Computed values

formula & space group & case & experimental value & theory & remark & result \\
\hline
Mg$_2$Co$_2$Pb & P4/mbm, no. 127 & - & - & HSE06 & doubtful: the cell isn't fully relaxed & formation enthalpy 0.08 eV/atom \\
OsTe$_2$Br$_{12}$ & C2/m, no. 12 & - & - & rVV10 & - & density of states within about 0.4 eV of the Fermi energy 0.300 states/eV per atom; DOS spin polarization near E$_F$ -74.80 %; maximum spin magnetic moment on a single atom 1.224 μ_B \\
Ba3P2O2Se6 & P-3m1 & - & - & MACE-MPA-0 (machine-learned potential) & - & c$_{11}$ 28.41 GPa; c$_{12}$ 27.97 GPa; c$_{13}$ 22.69 GPa; c$_{33}$ 72.29 GPa; c$_{44}$ 11.90 GPa \\
Na$_2$LiSbTe$_4$ & I-4, no. 82 & - & - & TASK & doubtful & m$_e$* 0.63 mₑ \\
Sr$_3$CaCd$_4$O$_8$ & Pm, no. 6 & - & - & r2SCAN & - & ⟨d$_{NN}$⟩ (Cd site, 4-fold coordination) 2.260 Å \\
LaYLu$_2$O$_6$ & P4/mmm, no. 123 & - & - & mBEEF & - & directionally averaged hole effective mass (harmonic mean) 0.770 mₑ \\
Mn8Te3Se5 & Cm & on the lattice of Zn8Te3Se5 & - & SOGGA & - & total magnetic moment per atom 1.94 μB per atom \\
TaMoCo5Pt & P4/mmm & - & - & PBEsol & - & density of states within about 0.2 eV of the Fermi energy 0.735 states/eV per atom; DOS spin polarization near E$_F$ -14.34 %; G$_{VRH}$ 150.3 GPa; Young's modulus (Voigt–Reuss–Hill average) 382.3 GPa; c$_{11}$ 433.6 GPa; c$_{12}$ 209.5 GPa \\
BaSrHfS4 & Cmmm & +1% biaxial strain in the (001) plane, other dimensions held & - & BLYP & doubtful & m$_e$* 0.26 mₑ \\
SnGe & C2/m, no. 12 & +0.8% biaxial strain in the (001) plane & - & r2SCAN & - & density of states within about 0.2 eV of the Fermi energy 0.017 states/eV per atom; strain energy E$_s$ 1.066 meV atom⁻¹; average of the two in-plane principal stresses (tension taken as positive) 0.847 GPa \\
Mg$_2$Cd$_3$ZnS$_6$ & P2/m, no. 10 & -2% uniaxial strain along [001] & - & r2SCAN & - & cell volume per atom 19.0 Å^3/atom \\
NiCu$_{10}$Al$_3$ & P3m1, no. 156 & at 16 GPa & - & r2SCAN & - & cell volume per atom 11.1 Å^3/atom \\
CdHgZn$_2$Te$_2$Se$_2$ & P1, no. 1 & - & - & PBEsol & - & directionally averaged hole effective mass (harmonic mean) 0.088 mₑ \\
MgRu$_2$CoC & P4/mmm, no. 123 & - & - & HSE06 & - & formation enthalpy 0.08 eV/atom \\
TiMnCo$_2$ & P4/mmm, no. 123 & - & - & PBEsol & - & formation enthalpy -0.27 eV/atom \\
HgSnSTe & P2/m, no. 10 & - & - & HSE06 & - & calculated band gap E$_g$ 0.00 eV \\
Ta$_3$Mo$_5$ & R32, no. 155 & - & - & MACE-MPA-0 (machine-learned potential) & - & c$_{44}$ 79.98 GPa; Poisson's ratio (Voigt–Reuss–Hill average) 0.376; longitudinal sound velocity v$_l$ (polycrystalline) 4.457 km s⁻¹; transverse acoustic velocity v$_T$ in polycrystalline form 1.984 km s⁻¹; elastic Debye temperature θ$_D$ 260.6 K \\
AgCoRhF$_6$ & P312, no. 149 & - & - & PBEsol+U & - & total magnetic moment per atom 0.33 μB per atom \\
HNiS$_2$ & Pmn2$_1$, no. 31 & on the lattice of HRhS2 & - & rev-vdW-DF2 & - & density of states within about 0.2 eV of the Fermi energy 0.390 states/eV per atom \\
L12 TiIr3 & Pm-3m & at 8 GPa & TiIr3 (Pm-3m) at ambient pressure: volume 14.36 Å³/atom (diffraction) & TPSS & - & cell volume per atom 14.0 Å^3/atom \\
Nb$_2$RhCo$_3$ & R-3m, no. 166 & - & - & r2SCAN & doubtful: the average over energy may be far from the value at the Fermi level itself, and can even change the other way & density of states within about 0.2 eV of the Fermi energy 1.478 states/eV per atom \\
Na$_4$GaCl$_5$ & C2/m, no. 12 & -1% biaxial strain in the (001) plane & - & HSE06 & - & calculated lowest direct bandgap 4.880 eV; strain energy E$_s$ 0.839 meV atom⁻¹; average of the two in-plane principal stresses (tension taken as positive) -0.471 GPa \\
HfMnRhFe & F-43m, no. 216 & - & - & PBEsol & - & lowest zone-center optical phonon frequency (negative if imaginary) 172.0 1/cm \\
Li$_2$SnF$_6$ & P321, no. 150 & -1% biaxial strain in the (10-10) plane & - & GW (G0W0@PBEsol) & doubtful: the cell may not be fully relaxed & calculated band gap E$_g$ 9.61 eV \\
Pb$_2$Mg$_3$S$_4$Se & R3m, no. 160 & - & - & EV93 & - & calculated band gap E$_g$ 1.32 eV \\
MnPt$_7$ & Cmmm, no. 65 & - & - & r2SCAN & - & total magnetic moment per atom 0.64 μB per atom \\
Sm$_2$ZnSi & P4/mmm, no. 123 & - & - & PBEsol+SOC & - & total magnetic moment per atom 2.89 μB per atom \\
Lu$_2$Ni$_2$O$_7$ & Fd-3m, no. 227 & - & - & AM05 & doubtful: it includes the strain energy of another functional's geometry & formation enthalpy -2.07 eV/atom \\
Hg3SnSe2Te2 & P4/mmm & - & - & PET-OMAD-S (machine-learned potential) & - & G$_{VRH}$ 18.84 GPa; Young's modulus (Voigt–Reuss–Hill average) 51.17 GPa; c$_{11}$ 80.76 GPa; c$_{12}$ 56.50 GPa; c$_{13}$ 38.87 GPa; c$_{33}$ 110.9 GPa \\
Zn4SSeTe2 & I-42m & - & - & PBEsol & - & cell volume per atom 24.1 Å^3/atom \\
cubic perovskite NaNbO$_3$ & - & - & volume 12.24 Å³/atom (diffraction) & r2SCAN+D3(BJ) & - & cell volume per atom 12.2 Å^3/atom \\
MgPtGa & P-62m, no. 189 & - & - & HSE06 & doubtful: it includes the strain energy of another functional's geometry & relative total energy (I4mm phase taken as zero) -81.19 meV atom⁻¹ \\